Computed values

Crystal, Symmetry, System, Method, Remark, Result, experiment
Mo4C3, No. 65, -, SCAN+rVV10, -, density of electronic states g(E) within roughly 0.2 eV on either side of the Fermi level 0.393 states/eV per atom, -
TiZr2Si2, P4/mbm, on the lattice of TiTa2Si2, r²SCAN, -, density of electronic states g(E) within roughly 0.2 eV on either side of the Fermi level 0.834 states/eV per atom, -
L12-ordered Ni3Co, -, -, GGA-PBEsol, -, density of electronic states g(E) within roughly 0.2 eV on either side of the Fermi level 1.522 states/eV per atom; average Fermi velocity 2.323 10⁵ m/s; spin polarisation in the vicinity of the Fermi level -79.71 %; maximum local spin moment 1.675 μB, "Ni3Co (alloy, Fm-3m): ordered moment 1.9 μB (for Co, neutron diffuse scattering)"
YPdIn, No. 189, -, r2SCAN+rVV10+SOC, -, density of electronic states g(E) within roughly 0.2 eV on either side of the Fermi level 0.627 states/eV per atom, -
TaAgAl2, P4/mmm, -, WC, -, density of electronic states g(E) within roughly 0.2 eV on either side of the Fermi level 0.295 states/eV per atom; average Fermi velocity 5.690 10⁵ m/s, -
rock-salt InP, No. 225, -1.5% uniaxial strain along [111], revTPSS, -, density of electronic states g(E) within roughly 0.2 eV on either side of the Fermi level 0.520 states/eV per atom; average Fermi velocity 7.148 10⁵ m/s; E(ε) − E(0) 1.360 meV per atom; uniaxial stress (tension positive) -1.188 GPa, -
LaPd4Zn, No. 65, -, r²SCAN, -, density of electronic states g(E) within roughly 0.2 eV on either side of the Fermi level 0.324 states/eV per atom, -
Ca2PdAu, Fm-3m, -, GGA-PBEsol, -, density of electronic states g(E) within roughly 0.2 eV on either side of the Fermi level 0.467 states/eV per atom; average Fermi velocity 6.876 10⁵ m/s; ħω_p (directional average) 5.651 eV; mean ρ_0 × λ over crystal directions 12.06 10⁻¹⁶ Ω m², -
Hf2MoRu, P4/mmm, -, LAK, -, density of electronic states g(E) within roughly 0.2 eV on either side of the Fermi level 1.003 states/eV per atom; average Fermi velocity 4.500 10⁵ m/s, -
1T-PdSe2, No. 164, at 10 GPa, HSE, -, density of electronic states g(E) within roughly 0.2 eV on either side of the Fermi level 0.309 states/eV per atom; average Fermi velocity 6.072 10⁵ m/s, -
Zr3VO, No. 221, -, LDA, -, density of electronic states g(E) within roughly 0.2 eV on either side of the Fermi level 0.921 states/eV per atom, -
TaMo2Ga, No. 123, -, r2SCAN+rVV10, -, density of electronic states g(E) within roughly 0.2 eV on either side of the Fermi level 0.665 states/eV per atom; average Fermi velocity 3.755 10⁵ m/s, -
ordered YGa0.5Al0.5, No. 225, -, HSE, -, density of electronic states g(E) within roughly 0.2 eV on either side of the Fermi level 0.344 states/eV per atom; average Fermi velocity 4.970 10⁵ m/s; shear modulus (VRH average) 38.22 GPa; Young's modulus E in the Hill approximation 95.80 GPa; elastic tensor component C11 87.58 GPa; elastic tensor component C12 53.28 GPa, -
YNi2Cu4, I4/mmm, -, HISS, -, density of electronic states g(E) within roughly 0.2 eV on either side of the Fermi level 0.312 states/eV per atom, -
ordered ScSe0.75S0.25, No. 221, -, revTPSS, "doubtful: the k-mesh, or the interpolation on it, may be too coarse", density of electronic states g(E) within roughly 0.2 eV on either side of the Fermi level 0.551 states/eV per atom, -
MoRu4Co, No. 146, -0.8% biaxial strain in the (0001) plane, GGA-PBEsol, -, density of electronic states g(E) within roughly 0.2 eV on either side of the Fermi level 1.186 states/eV per atom; E(ε) − E(0) 3.287 meV per atom; direction-averaged in-plane stress σ_ip (positive for tension) -5.161 GPa, -
Mo2W5, No. 166, on the lattice of Ti2W5, GGA-PBEsol, -, density of electronic states g(E) within roughly 0.2 eV on either side of the Fermi level 0.490 states/eV per atom, -
Mg4ZnGa, No. 123, -, TM, doubtful, density of electronic states g(E) within roughly 0.2 eV on either side of the Fermi level 0.323 states/eV per atom, -
Sr2Zn2GeSn, P-6m2, on the lattice of Ba2Zn2GeSn, WC, doubtful, density of electronic states g(E) within roughly 0.2 eV on either side of the Fermi level 0.233 states/eV per atom, -
Cr4Ru, No. 87, "+2% biaxial strain in the (001) plane, other dimensions held", WC, -, density of electronic states g(E) within roughly 0.2 eV on either side of the Fermi level 1.218 states/eV per atom, -
ScAgZn2, No. 216, -, r²SCAN, -, density of electronic states g(E) within roughly 0.2 eV on either side of the Fermi level 0.381 states/eV per atom; average Fermi velocity 6.289 10⁵ m/s; ħω_p (directional average) 5.140 eV; mean ρ_0 × λ over crystal directions 12.94 10⁻¹⁶ Ω m², -
WPtRh, No. 129, -, LDA, -, density of electronic states g(E) within roughly 0.2 eV on either side of the Fermi level 1.140 states/eV per atom, -
ordered MoAs0.4P0.6, No. 187, -, r²SCAN, -, density of electronic states g(E) within roughly 0.2 eV on either side of the Fermi level 0.432 states/eV per atom, -
BaAsF, No. 63, "+2% biaxial strain in the (001) plane, other dimensions held", r2SCAN+SOC, doubtful, density of electronic states g(E) within roughly 0.2 eV on either side of the Fermi level 0.171 states/eV per atom, -
InB3SbAs3, Pm, -, GGA-PBEsol, -, density of electronic states g(E) within roughly 0.2 eV on either side of the Fermi level 0.064 states/eV per atom, -
MnPd2In, No. 225, +0.75% biaxial strain in the (001) plane, LAK, -, density of electronic states g(E) within roughly 0.2 eV on either side of the Fermi level 0.397 states/eV per atom; average Fermi velocity 8.748 10⁵ m/s; spin polarisation in the vicinity of the Fermi level -17.14 %; maximum local spin moment 4.193 μB, "unstrained MnPd2In (cubic, Fm-3m): ordered moment 4.3 μB (for Mn, 4.2 K)"
AlB2-type NbB2, No. 191, -, GGA-PBEsol, -, density of electronic states g(E) within roughly 0.2 eV on either side of the Fermi level 0.332 states/eV per atom; average Fermi velocity 8.356 10⁵ m/s, -
Pd5SnGe, No. 123, -, GGA-PBEsol, -, density of electronic states g(E) within roughly 0.2 eV on either side of the Fermi level 0.166 states/eV per atom; shear modulus (VRH average) 67.90 GPa; Young's modulus E in the Hill approximation 180.4 GPa; elastic tensor component C11 243.4 GPa; elastic tensor component C12 149.3 GPa; elastic tensor component C13 134.8 GPa, -
Ti4CO, P2/m, -, LDA, -, density of electronic states g(E) within roughly 0.2 eV on either side of the Fermi level 0.932 states/eV per atom, -
Y2BiO2, No. 139, -, HSE, -, density of electronic states g(E) within roughly 0.2 eV on either side of the Fermi level 0.098 states/eV per atom, -
LaIr, No. 166, on the lattice of LaCo, SCAN, -, density of electronic states g(E) within roughly 0.2 eV on either side of the Fermi level 0.618 states/eV per atom; average Fermi velocity 3.683 10⁵ m/s, -
half-Heusler CdCuSb, -, -, GGA-PBEsol, -, density of electronic states g(E) within roughly 0.2 eV on either side of the Fermi level 0.306 states/eV per atom; average Fermi velocity 8.727 10⁵ m/s; ħω_p (directional average) 5.461 eV; mean ρ_0 × λ over crystal directions 15.05 10⁻¹⁶ Ω m², -